Q: What does DFT (r2SCAN) give for sodium nickel fluoride (NaNiF3) (R3)?
A: The volume per atom is 11.5 Å³ per atom.
As measured, NaNiF3 (Pnma) has a volume of 11.42 Å³/atom (diffraction).

Q: What does r2SCAN+rVV10 give for cesium thallium fluoride (CsTl4F5) (C2/m)?
A: The volume per atom is 22.1 Å³ per atom.

Task: estimate the DFT (PBE) result for thallium aluminum iodide (TlAlI4) (P2_1).
Answer: volume per atom 52.8 Å³ per atom

Task: estimate the DFT (r2SCAN) result for strontium germanate (SrGeO3) (P2_12_12_1).
Answer: volume per atom 15.0 Å³ per atom
In experiments on SrGeO3 (C2/c), the volume is 15.91 Å³/atom (293 K, diffraction).

Q: What does r2SCAN+rVV10 give for Bi4O5Te (P1)?
A: The volume per atom is 19.0 Å³ per atom.

Q: What does r2SCAN+rVV10 give for bismuth(III) selenide (Bi2Se3) (R-3c)?
A: The volume per atom is 30.9 Å³ per atom.
When Bi2Se3 (R-3m) is measured, the volume is 28.38 Å³/atom (diffraction).

Task: estimate the DFT (PBE) result for Ti3W2SiC4 (P6_3/mmc) (non-spin-polarized).
Answer: volume per atom 11.4 Å³ per atom

Task: estimate the DFT (r2SCAN) result for hafnium iron silicide (Hf2Fe3Si) (P6_3/mmc).
Answer: volume per atom 14.2 Å³ per atom

Q: What does DFT (r2SCAN) give for NiZr4S8 (P3m1)?
A: The volume per atom is 20.8 Å³ per atom.

Task: estimate the DFT (r2SCAN) result for PbAu2(CN)4 (P4/mmm).
Answer: volume per atom 17.9 Å³ per atom

Q: What does DFT (r2SCAN) give for strontium copper iron nitride (Sr2CuFeN2) (P4_2/mnm)?
A: The volume per atom is 17.6 Å³ per atom.

Q: What does DFT (PBE) give for SrNdON (P2_1/c)?
A: The volume per atom is 17.6 Å³ per atom.

Task: estimate the DFT (r2SCAN) result for NiPtSi2S2 (P2_1).
Answer: volume per atom 15.2 Å³ per atom

Task: estimate the r2SCAN+U result for iron protactinium oxide (FePaO4) (I4_1md).
Answer: volume per atom 13.1 Å³ per atom

Task: estimate the DFT (PBE) result for Sr2HoRuO6 (P21/c).
Answer: volume per atom 13.9 Å³ per atom
In experiments on it, the volume is 13.62 Å³/atom (diffraction).

Task: estimate the DFT (r2SCAN) result for Gd3CuSiS7 (P6_3).
Answer: volume per atom 20.5 Å³ per atom

Task: estimate the DFT (r2SCAN) result for BaSi2O2N2 (P2_1).
Answer: volume per atom 13.7 Å³ per atom
When BaSi2O2N2 (Pbcn) is measured, the volume is 13.27 Å³/atom (diffraction).

Q: What does r2SCAN+rVV10 give for copper iridium sulfide (CuIrS4) (P2_1/c)?
A: The volume per atom is 15.6 Å³ per atom.

Task: estimate the DFT (r2SCAN) result for hafnium tantalum nitride (Hf3Ta2N3) (I4/mmm).
Answer: volume per atom 13.4 Å³ per atom

Task: estimate the DFT (PBE) result for copper beryllium boride (Cu3Be7B2) (R3m).
Answer: volume per atom 8.3 Å³ per atom

Q: What does DFT (r2SCAN) give for intermetallic Ru2CoSn (Fm-3m)?
A: The volume per atom is 14.8 Å³ per atom.

Q: What does DFT (r2SCAN) give for NaBTeO5 (P-1)?
A: The volume per atom is 10.1 Å³ per atom.

Task: estimate the DFT (PBE) result for magnesium cobalt hydride (Mg2CoH5) (P4/nmm).
Answer: volume per atom 8.1 Å³ per atom

Task: estimate the r2SCANh result for cesium magnesium hydride (Cs2MgH4) (I4/mmm).
Answer: volume per atom 19.6 Å³ per atom
In experiments on Cs2MgH4 (Pnma), the volume is 23.59 Å³/atom (diffraction).

Q: What does DFT (r2SCAN) give for manganese ruthenium rhodium silicide (Mn3Ru2RhSi3) (Amm2)?
A: The volume per atom is 13.6 Å³ per atom.

Q: What does DFT (r2SCAN) give for intermetallic ThMgZn2 (Fm-3m)?
A: The volume per atom is 21.3 Å³ per atom.

Q: What does DFT (r2SCAN) give for potassium copper oxide (K4Cu5O10) (Fmmm)?
A: The volume per atom is 15.6 Å³ per atom.

Task: estimate the DFT (r2SCAN) result for hafnium manganese boride (Hf2MnB2) (P4/mbm).
Answer: volume per atom 12.3 Å³ per atom

Q: What does DFT (r2SCAN) give for zirconium rhodium oxide (Zr3RhO) (Cmcm)?
A: The volume per atom is 16.8 Å³ per atom.

Q: What does DFT (r2SCAN) give for MnP-type molybdenum monoarsenide?
A: The volume per atom is 16.3 Å³ per atom.

Q: What does r2SCANh give for La2Y2N2Te3 (C2/m)?
A: The volume per atom is 27.0 Å³ per atom.

Task: estimate the DFT (r2SCAN) result for Fe3Br6Cl2 (P1).
Answer: volume per atom 28.3 Å³ per atom